Simulation summary

1. vacancy-ordered double perovskite Cs2SnCl6 [Fm-3m]: r2SCAN G_Hill 6.49 GPa, Hill-averaged Young's modulus 16.45 GPa, second-order elastic constant C11 18.21 GPa, second-order elastic constant C12 8.50 GPa, second-order elastic constant C44 7.89 GPa, Poisson's ratio from the Hill-averaged bulk and shear moduli 0.266
2. GaInTe2, neutral V_In defect in a sheet, 36-atom supercell: PBE computed widest gap in the density of states around EF 0.351 eV, computed HOMO-LUMO gap 0.000 eV
3. MoO6W [P4mm]: PBE0@PBE computed widest gap in the density of states around EF 2.406 eV, computed HOMO-LUMO gap 2.406 eV
4. In3AlO6 [R3]: LDA unit cell dimension a 5.279 Å, c 13.89 Å, ρ 6.948 g/cm3, mean nearest-neighbor separation 1.976 Å, mean In–neighbor distance (6 nearest neighbors) 2.167 Å
5. chalcopyrite zinc tin phosphide [I-42d]: SevenNet-0 (machine-learned potential) volume 23.3 Å³/atom
6. SnGe2 [P3m1], In substituting for Sn (site 2 of 2), 1 in 8: PBEsol DOS near EF (about ±0.4 eV) 0.134 states/eV per atom
7. sinoite (disilicon dinitride oxide), (010)-oriented surface, d_slab = 5.5 Å: HSE06 E_vac − E_VBM 7.26 eV
8. CoFe3Ni4Pd4 [Pmm2], Mn_Fe defect (next to 4 Co, 4 Ni and 4 Pd), dopant: Mn, 16.7%: PBEsol DOS near EF (about ±0.4 eV) 0.862 states/eV per atom, spin polarization ratio near the Fermi energy -49.63 %, total spin moment ms of the cell 29.48 Bohr magnetons, maximum atom-resolved spin moment 3.174 Bohr magnetons
9. Ga2Ni3Sn2 [C2/m], (001)-oriented surface, d_slab = 14.7 Å: optB86b-vdW DOS near EF (about ±0.2 eV) 0.400 states/eV per atom
10. Hf2CN [P4/mmm], S substituting for N, 12.5% S: r2SCAN DOS near EF (about ±0.4 eV) 0.213 states/eV per atom
11. STeW [R3m], two-dimensional crystal, 4 ML: SevenNet-0+D3(BJ) (machine-learned potential) cleavage energy 0.69 J/m²
12. thorium germanate (ThGeO4) [I4_1/a], (001)-oriented surface, d_slab = 8.6 Å: HSE06 computed band gap Eg 5.56 eV
13. magnesium tantalate (MgTa2O6) [Amm2]: PBE (remark: doubtful) electron effective mass m* 1.53 m0
14. C5Si4Sn [P3m1], neutral V_Si defect (site 4 of 4), 30-atom supercell: PBEsol average nearest-neighbor outward relaxation at the defect site 0.246 Å, maximum displacement of a host atom from its unrelaxed position 0.282 Å
15. wurtzite zinc oxide [P6_3mc]: PBE volume 12.4 Å³/atom [measured: volume = 11.90 Å³/atom (293 K, diffraction)]
16. thallium arsenic selenide (Tl3AsSe3) [R3m]: r2SCAN volume 30.1 Å³/atom [measured: volume = 28.50 Å³/atom (diffraction)]
17. In2SSe [Pmn2_1], (100)-oriented surface, d_slab = 8.2 Å: PBE computed band gap Eg 1.33 eV
18. CoCu3 [C2/c]: MACE-MPA-0 (machine-learned potential) (remark: without LO-TO splitting) ω_max(Γ) 237 1/cm
19. Hf2O9Sr3Ta [P4/mmm], Cl_O defect (site 2 of 4), 1 out of 18: r2SCAN substitution energy E_sub 5.28 eV
20. AlCoCuNi [I-4m2], neutral Co_Al defect, 32-atom supercell, referenced to the pure elements: PET-OMat-S (machine-learned potential) E_f 1.25 eV
21. SiGe [Cm], As substituting for Ge (site 3 of 5), 20% As: PBEsol (remark: doubtful) unit cell dimension a 20.34 Å
22. CdZn2S3 [I-4m2]: HSE06@PBE computed band gap Eg 2.57 eV
23. dhcp Co [P63/mmc], (0001) surface, 13.9 Å film: LDA work function φ 5.38 eV [measured: Co (hcp, P63/mmc): work function = 5.1 eV ((0001) face, 300 K, photoemission)]
24. GeSi4 [C2/m], (001)-oriented surface, 8.3-Å-thick slab passivated with hydrogen: PBEsol γ (relative to bulk and molecular H2) 0.283 J/m²
25. C2TaTi [R-3m]: AM05 DOS near EF (about ±0.4 eV) 0.291 states/eV per atom
26. sodium bismuthate (NaBiO3) [R-3c]: AM05 volume 14.1 Å³/atom [measured: NaBiO3 (R-3): volume = 14.30 Å³/atom (diffraction)]
27. Ag, (11-20) film, about 7 Å thick, with In for the outermost Ag: PBE computed band gap Eg 0.00 eV
28. molybdenum monocarbide (MoC), thin (10-10)-oriented layer, ~10 Å thick, outermost C replaced by P: LDA DOS near EF (about ±0.2 eV) 0.537 states/eV per atom
29. AuCuNi4Sn2 [R-3m]: PET-OMat-S (machine-learned potential) formation energy from the elements -0.12 eV per atom
30. N5Sc3Y2 [Immm]: MACE-MPA-0 (machine-learned potential) formation energy from the elements -1.81 eV per atom
31. CaK5P3Sr [I-4m2]: PBEsol hole effective mass (harmonic mean over directions) 0.655 m0
32. gamma-nickel, (110)-oriented surface, d_slab = 14.7 Å: PBEsol mean nearest-neighbor separation 2.410 Å, vertical distance between the film's topmost and bottommost nuclei 13.30 Å, shortest interatomic contact 2.364 Å